Computed values

Task: estimate the r²SCAN+rVV10 result for monoclinic AsCu2F (P2_1).
Answer: formation energy from the elements -0.71 eV atom⁻¹

Task: estimate the r²SCAN+rVV10 result for Bi2ZnZrO6 (P21).
Answer: computed VBM–CBM gap 2.57 eV

Task: estimate the r²SCAN result for monoclinic antimony tetroxide (Cc).
Answer: average volume per atom 18.0 Å^3/atom
In experiments on SbO2 (Pna21), the volume is 12.83 Å³/atom (diffraction).

Task: estimate the r²SCAN result for monoclinic B2GaSc2 (C2/m).
Answer: average volume per atom 14.1 Å^3/atom